Calculated properties

## Lu2C3N6 (space group #167), on the lattice of Sc2C3N6
GGA-PBEsol results
remark: without LO-TO splitting
highest optical phonon frequency at Γ: 2327 cm^-1
experiment: unstrained Lu2C3N6 (R-3c): highest zone-centre phonon = 2080 cm⁻¹ (infrared)

## YPt2Al (space group #194)
PET-OMat-S (machine-learned potential) results
remark: without LO-TO splitting
highest optical phonon frequency at Γ: 292 cm^-1

## CdHg4Te5 (space group #82)
r²SCAN results
remark: without LO-TO splitting
highest optical phonon frequency at Γ: 145 cm^-1
experiment: Hg0.8Cd0.2Te (alloy, F-43m): highest zone-centre phonon = 151.5 cm⁻¹ (film, 300 K, far-infrared reflectivity)

## InBiS4 (space group #13)
MACE-MPA-0 (machine-learned potential) results
remark: without LO-TO splitting
highest optical phonon frequency at Γ: 453 cm^-1

## RbCsHgTe (space group #216)
AM05 results
remark: without LO-TO splitting
highest optical phonon frequency at Γ: 80 cm^-1

## Ca5VO6 (space group C2/m), +1% uniaxial strain along [010]
HSE results
remark: not the ground state; without LO-TO splitting
highest optical phonon frequency at Γ: 493 cm^-1

## BiRhI6 (space group C2), -1.5% uniaxial strain along [100]
r2SCAN+D3(BJ) results
remark: without LO-TO splitting
highest optical phonon frequency at Γ: 200 cm^-1

## SrYAl4 (space group #216), +1% biaxial strain in the (110) plane, other dimensions held
HSE results
remark: without LO-TO splitting
highest optical phonon frequency at Γ: 331 cm^-1

## InTe-II
DFT-LDA results
remark: without LO-TO splitting
highest optical phonon frequency at Γ: 92 cm^-1

## BaMg3SnN4 (space group #8)
GGA-PBEsol results
remark: without LO-TO splitting
highest optical phonon frequency at Γ: 673 cm^-1

## SrCuSi (space group #194)
PET-OMat-S (machine-learned potential) results
remark: without LO-TO splitting
highest optical phonon frequency at Γ: 280 cm^-1

## PdAgZnIn (space group #216)
PET-OMAD-S (machine-learned potential) results
remark: without LO-TO splitting
highest optical phonon frequency at Γ: 161 cm^-1

## Ti2GeN (space group #166)
SevenNet-0 (machine-learned potential) results
remark: without LO-TO splitting
highest optical phonon frequency at Γ: 552 cm^-1

## Hf2ZrTiN4 (space group #99)
GGA-PBEsol results
remark: without LO-TO splitting
highest optical phonon frequency at Γ: 650 cm^-1

## Ba2AuAlO4 (space group #123)
MACE-MPA-0 (machine-learned potential) results
remark: without LO-TO splitting
highest optical phonon frequency at Γ: 568 cm^-1

## F (space group R-3m)
DFT-LDA results
remark: without LO-TO splitting
highest optical phonon frequency at Γ: 990 cm^-1

## Cd6BeS7 (space group #160)
GGA-PBEsol results
remark: without LO-TO splitting
highest optical phonon frequency at Γ: 606 cm^-1

## orthorhombic Cd2SnO4, -2.4% biaxial strain in the (100) plane
HSE results
remark: without LO-TO splitting
highest optical phonon frequency at Γ: 631 cm^-1

## ScWO4 (space group #65)
MACE-MPA-0 (machine-learned potential) results
remark: doubtful: it relaxed to a cell whose proportions differ from the given one's by over 8%; without LO-TO splitting
highest optical phonon frequency at Γ: 731 cm^-1

## γ-InSe, +2.4% biaxial strain in the (0001) plane
rev-vdW-DF2 results
remark: without LO-TO splitting
highest optical phonon frequency at Γ: 208 cm^-1
experiment: unstrained InSe (γ (3R), R3m): highest zone-centre phonon = 225 cm⁻¹ (single crystal, A1 nonpolar mode, Raman scattering)

## CaMgSi (space group #62)
PET-OMAD-S (machine-learned potential) results
remark: without LO-TO splitting
highest optical phonon frequency at Γ: 290 cm^-1

## PbMgSnTe3 (space group Imm2)
GGA-PBEsol results
remark: without LO-TO splitting
highest optical phonon frequency at Γ: 184 cm^-1

## HfNb2Mo5 (space group #139)
GGA-PBEsol results
remark: without LO-TO splitting
highest optical phonon frequency at Γ: 251 cm^-1

## LuCuGe (space group P63mc)
PET-MAD-S 1.6 (machine-learned potential) results
remark: without LO-TO splitting
highest optical phonon frequency at Γ: 224 cm^-1